K2NiF4-type Cs2CdCl4: calculated and measured properties

Lattice constant c: measured: 16.88 Å (diffraction) | calculated: r²SCAN 17 Å
Volume: measured: 33.36 Å³/atom (diffraction) | calculated: GGA-PBEsol 32.81 Å³/atom; r²SCAN+rVV10 32.95 Å³/atom; vdW-DF2 36.42 Å³/atom; HSEsol 32.7 Å³/atom; r²SCAN 33.98 Å³/atom; PET-OMat-S (machine-learned potential) 35.45 Å³/atom
Formation energy: measured: -1326 kJ/mol, or -1.963 eV/atom (formation enthalpy, powder, 298.1 K, solution calorimetry) | calculated: vdW-DF2 -2.026 eV/atom; PET-OMat-S (machine-learned potential) -1.809 eV/atom; r²SCAN+rVV10 -2.007 eV/atom; r²SCAN -1.946 eV/atom; HSEsol -1.808 eV/atom; GGA-PBEsol -1.69 eV/atom
Lattice constant a: measured: 5.26 Å (diffraction) | calculated: r²SCAN 5.288 Å